| crystal | symmetry | case | functional | remark | result | observed |
|---|---|---|---|---|---|---|
| B20 AlPt(001) | P213 | d_slab = 9.7 Å | r²SCAN | - | density of states within about 0.2 eV of the Fermi energy 0.275 states/eV per atom | - |
| zincblende TaC(110) | - | d_slab = 3.4 Å | revPBE | - | density of states within about 0.2 eV of the Fermi energy 1.163 states/eV per atom | - |
| tetragonal CuSnS2 | P4mm | 2D sheet, 1L nanosheet | rSCAN | doubtful | density of states within about 0.2 eV of the Fermi energy 0.256 states/eV per atom | - |
| tetragonal TiHfN2(110) | P4/mmm | d_slab = 8.8 Å | r²SCAN | - | density of states within about 0.2 eV of the Fermi energy 0.452 states/eV per atom | - |
| dhcp La | P63/mmc | - | AM05 | - | density of states within about 0.2 eV of the Fermi energy 1.483 states/eV per atom | - |
| orthorhombic CuSr2O3(001) | Immm | d_slab = 19.0 Å | r²SCAN | doubtful | density of states within about 0.2 eV of the Fermi energy 0.113 states/eV per atom | - |
| TiNbO4 | Cmmm | (100) surface, 10.0 Å film | optB88-vdW | doubtful: the average over energy may be far from the value at the Fermi level itself, and can even change the other way | density of states within about 0.2 eV of the Fermi energy 0.434 states/eV per atom | - |
| rhombohedral Al3Cu(11-20) | R-3m | d_slab = 8.5 Å | LDA | - | density of states within about 0.2 eV of the Fermi energy 0.334 states/eV per atom | - |
| hexagonal VTaN2(11-20) | P-6m2 | d_slab = 8.5 Å | PBEsol | - | density of states within about 0.2 eV of the Fermi energy 0.395 states/eV per atom; spin polarization near the Fermi level -9.56 % | - |
| tetragonal Ti4O5(100) | I4/m | d_slab = 9.9 Å | r2SCAN+D3(BJ)-ATM | - | density of states within about 0.2 eV of the Fermi energy 0.294 states/eV per atom | - |
| Mo2SiGe | - | (100) thin film, thickness ≈ 10 Å, Nb substituted for the outermost Mo | r²SCAN | - | density of states within about 0.2 eV of the Fermi energy 0.587 states/eV per atom | - |
| Cu2Sb-type AlMnGe | P4/nmm | - | LDA | - | density of states within about 0.2 eV of the Fermi energy 0.581 states/eV per atom; spin polarization near the Fermi level -15.45 %; largest on-site spin moment 2.175 μB | ordered moment 1.4 μB (powder, for Mn, neutron diffraction) |